| Formula | Space group | Case | Functional | Remark | Average volume per atom [Å3/atom] | experiment |
|---|---|---|---|---|---|---|
| L12 PdCu₃ | - | - | DFT (PBE) | - | 12.9 | volume 12.56 Å³/atom (diffraction) |
| Rb | Im-3m | +1.6% biaxial strain in the (001) plane | r2SCAN meta-GGA | doubtful: the k-mesh, or the interpolation on it, may be too coarse | 95.1 | unstrained Rb (Im-3m): volume 88.56 Å³/atom (90 K, diffraction) |
| ScInYN₃ | P3m1 | - | SevenNet-0 (machine-learned potential) | - | 13.0 | - |
| RuO₂ | P4₂/mnm | -0.5% uniaxial strain along [001] | r2SCAN meta-GGA | - | 10.4 | unstrained RuO2 (P42/mnm): volume 10.45 Å³/atom (diffraction) |
| sphalerite ZnSe | - | - | DFT (PBE) | - | 23.5 | volume 22.76 Å³/atom (diffraction) |
| cubic Li₃Sb | - | - | DFT-LDA | - | 16.2 | volume 17.64 Å³/atom (diffraction) |
| graphite (C) | P6₃/mmc | - | GFN1-xTB (tight binding) | - | 8.6 | volume 8.82 Å³/atom (diffraction) |
| CdPb₃F₈ | Pm3̄m | - | PET-OMAD-S (machine-learned potential) | - | 16.0 | - |